{"compound": "Ca2TiSiO6", "space_group": "Fm-3m", "method": "PBEsol", "mean atomic volume [Å^3/atom]": 10.2, "observed": "volume 10.17 Å³/atom (diffraction)"}
{"compound": "6H-CSi", "system": "-1% biaxial strain parallel to (0001)", "method": "PBEsol", "mean atomic volume [Å^3/atom]": 10.2, "observed": "unstrained CSi (6-layer polytype, P63mc): volume 10.36 Å³/atom (diffraction)"}
{"compound": "bct Sn", "space_group": "I4/mmm", "system": "+1.2% biaxial strain parallel to (110)", "method": "PBEsol", "mean atomic volume [Å^3/atom]": 26.7, "observed": "unstrained Sn (I4/mmm): volume 29.51 Å³/atom (diffraction)"}
{"compound": "rock-salt CGe", "space_group": "Fm-3m", "method": "PBEsol", "mean atomic volume [Å^3/atom]": 10.2}
{"compound": "vacancy-ordered double perovskite Cs2GeCl6", "space_group": "Fm-3m", "method": "PBE", "mean atomic volume [Å^3/atom]": 33.0, "observed": "volume 29.56 Å³/atom (diffraction)"}
{"compound": "O8ScTa2Y", "space_group": "P2", "system": "-1.6% axial strain in the [010] direction", "method": "PBEsol", "mean atomic volume [Å^3/atom]": 12.0}
{"compound": "Co3Ni2Pt2", "space_group": "I4/mmm", "method": "PET-OMat-S (machine-learned potential)", "mean atomic volume [Å^3/atom]": 12.4}
{"compound": "AlGaIn2O6", "space_group": "P-6m2", "system": "+1% biaxial strain parallel to (0001)", "method": "MACE-MPA-0 (machine-learned potential)", "mean atomic volume [Å^3/atom]": 11.8}
{"compound": "ilmenite-type O3SnZn", "method": "PBE", "mean atomic volume [Å^3/atom]": 11.9}
{"compound": "ilmenite CoMnO3", "method": "PBEsol", "remark": "not the ground state", "mean atomic volume [Å^3/atom]": 9.3}
{"compound": "CoCuSn2", "space_group": "P-3m1", "method": "PBEsol", "mean atomic volume [Å^3/atom]": 17.3}
{"compound": "cubic O3SrTi", "space_group": "Pm-3m", "system": "+3% axial strain in the [111] direction", "method": "PBEsol", "mean atomic volume [Å^3/atom]": 12.0, "observed": "unstrained O3SrTi (Pm-3m): volume 11.91 Å³/atom (diffraction)"}
{"compound": "tetragonal BaO3Ti", "system": "-0.8% biaxial strain parallel to (110)", "method": "r2SCAN", "mean atomic volume [Å^3/atom]": 12.8, "observed": "unstrained BaO3Ti (P4mm): volume 12.81 Å³/atom (298 K, diffraction)"}
{"compound": "CdHgSSe", "space_group": "R3m", "system": "pressure: 1 GPa", "method": "PBE", "mean atomic volume [Å^3/atom]": 28.1}
{"compound": "L12 Pd3Ti", "space_group": "Pm-3m", "method": "rSCAN", "mean atomic volume [Å^3/atom]": 14.8, "observed": "volume 13.94 Å³/atom (diffraction)"}
{"compound": "ZrO2", "space_group": "Pca21", "system": "-1.5% uniaxial strain along [010]", "method": "rigid-ion Morse (force field)", "mean atomic volume [Å^3/atom]": 11.3, "observed": "unstrained ZrO2 (Pca21): volume 11.28 Å³/atom (diffraction)"}
{"compound": "cubic F6K2Si", "system": "+3% axial strain in the [111] direction", "method": "LDA", "mean atomic volume [Å^3/atom]": 13.2, "observed": "unstrained F6K2Si (Fm-3m): volume 14.95 Å³/atom (298 K, diffraction)"}
{"compound": "O6ReW", "space_group": "P4/mmm", "system": "pressure: 2.5 GPa", "method": "vdW-DF-cx", "mean atomic volume [Å^3/atom]": 13.4}
{"compound": "AgGaSeTe", "space_group": "I2_12_12_1", "method": "PBEsol+D3", "mean atomic volume [Å^3/atom]": 26.7}
{"compound": "AuCuIn", "space_group": "Cmcm", "system": "-2% biaxial strain parallel to (001)", "method": "PET-MAD-S 1.6 (machine-learned potential)", "mean atomic volume [Å^3/atom]": 16.8}
{"compound": "B1 AgF", "system": "+1.2% axial strain in the [001] direction", "method": "optB88-vdW", "mean atomic volume [Å^3/atom]": 15.6, "observed": "unstrained AgF (Fm-3m): volume 14.89 Å³/atom (diffraction)"}
{"compound": "Na2AuClBr2", "space_group": "P3m1", "method": "PBEsol", "mean atomic volume [Å^3/atom]": 23.9}
{"compound": "K2MnPI", "space_group": "Ima2", "method": "MACE-MPA-0 (machine-learned potential)", "remark": "not the ground state", "mean atomic volume [Å^3/atom]": 33.2}
{"compound": "Mo4S5Se3", "space_group": "P3m1", "method": "PBE+D3(BJ)", "mean atomic volume [Å^3/atom]": 18.2}